First-principles data

According to GGA-PBEsol, the (010) surface of MgHgS2 in Pmc21 (21.0 Å film) has a theoretical bandgap of 1.35 eV. According to optB88-vdW, a neutral N vacancy (VN) (site 4 of 5) in C1 Hf3 N5 Zr3 in Pmm2, #25 (24-atom cell, chemical potentials of the pure elements) (remark: doubtful: it includes the strain energy of another functional's geometry) has a formation energy of 3.99 eV. At the vdW-DF3-opt1 level, beta-bismuth orthoniobate shows a theoretical largest spacing between adjacent energy levels near the Fermi level of 2.807 eV and a theoretical electronic gap between occupied and empty levels of 2.807 eV. In experiments on BiNbO4 (P-1), the optical gap is 3.36 eV (at an unstated temperature, by diffuse reflectance, on a polycrystal). At the GGA-PBEsol level, a (010) slab of intermetallic Au5Zn2Al2 in C2/m, #12 (8.7 Å slab) shows a surface energy per unit area of 0.93 J/m2. At the GGA-PBEsol level, a (100) slab of scandium gold oxide Sc3AuO6 in P-1, #2 (6.4 Å slab) shows an electron affinity χ of 3.70 eV. At the DFT-LDA level, a neutral Ti vacancy (VTi) in intermetallic TiAl2 in I4/mmm, #139 (27-site supercell) shows an electronic DOS in a window of about ±0.4 eV centered on the Fermi energy of 0.694 states/eV per atom. At the PET-OMat-S (machine-learned potential) level, a Bi dopant on a Pd site (BiPd) (site 2 of 2) in D022 Pd3In (1 out of 24) shows a substitution energy E_sub of 1.02 eV. According to r²SCAN, a (11-20) slab of As1 I1 Ra2 in R-3m, #166 (9.8 Å slab) has an IP of 3.00 eV. According to HSE, ScZrCoSi2 in C2/m has an electronic DOS in a window of about ±0.4 eV centered on the Fermi energy of 0.346 states/eV per atom. At the PET-OMat-S (machine-learned potential) level, Sc2Pt10SiGe in I4/mmm shows a bulk modulus K of 194 GPa. According to r²SCAN+D3(BJ), a sheet of tantalum chromium sulfide Ta2CrS6 in C2/m, #12 (1L) has a magnetic moment per atom of 0.28 μB per atom. According to r²SCAN+D3(BJ)-ATM, the (11-20) surface of MgCuP in P63mc (11.8 Å film) (remark: doubtful: the cells may differ in a second way, such as a distortion that only some of them made, so their differences needn't come from the stated change) has a surface energy per unit area of 1.09 J/m2. At the r²SCAN level, La1 O1 Se1 in Cmce, #64 shows a theoretical bandgap of 0.75 eV. According to GGA-PBEsol, Ga2 In1 Rh8 Ti2 Zn3 in I4/mmm, #139 has a heat of formation of -0.68 eV per atom. At the GGA-PBEsol level, a (100) film of intermetallic Pd2AuIn2 (around 11 Å in thickness, indices relative to the ordered structure's axes) shows a work function of 4.32 eV. At the GGA-PBEsol level, the lithium beryllium arsenide LiBeAs in P63mc, #186 shows a lowest q = 0 optical phonon frequency ν_opt (minus sign if imaginary) of 138.5 cm-1. According to PET-MAD-S 1.6 (machine-learned potential), a (001) slab of intermetallic Pd6AuIn5 in Immm, #71 (20.5 Å slab) has a surface energy per unit area of 0.98 J/m2. At the r²SCAN level, intermetallic TiCu2Al in P4mm, #99 shows a lattice parameter a of 3.064 Å and a length of lattice vector c of 17.41 Å. According to r²SCAN+rVV10, a Pt dopant on a Fe site (PtFe) (site 4 of 4) in intermetallic Fe7Co5Ni2 in P4/mmm, #123 (with 7.14% platinum) has an electronic DOS in a window of about ±0.4 eV centered on the Fermi energy of 0.571 states/eV per atom, a spin polarization near EF of -53.77 %, a total magnetic moment per cell of 60.77 μB and a largest atomic spin magnetic moment of 3.347 μB. According to vdW-DF, a Ca dopant on a Rb site (CaRb) in rubidium palladium silver fluoride Rb2PdAgF6 in I4/mmm, #139 (1 out of 6) has an electronic DOS in a window of about ±0.4 eV centered on the Fermi energy of 0.327 states/eV per atom. At the MACE-MPA-0 (machine-learned potential) level, the hafnium iron germanide HfFe2Ge in Fm-3m, #225 shows a heat of formation of -0.33 eV per atom. According to HSE, the hafnium telluride HfTe4 in C2/c, #15 has an electronic DOS in a window of about ±0.4 eV centered on the Fermi energy of 0.141 states/eV per atom. At the GGA-PBEsol level, intermetallic CaPd2In7 in I4/mmm, #139 shows a stiffness matrix element C33 of 108.1 GPa, a stiffness matrix element C44 of 25.23 GPa, a Poisson's ratio νH in the Hill approximation of 0.315, an aggregate compressional wave velocity VP of 3.672 km/s, a shear sound speed (polycrystalline) of 1.907 km/s and a Debye temperature from elastic constants of 224.6 K. According to HSEsol, the sodium indium gallium sulfide Na2InGaS4 in I-4, #82 has a volume of 24.2 Å^3/atom.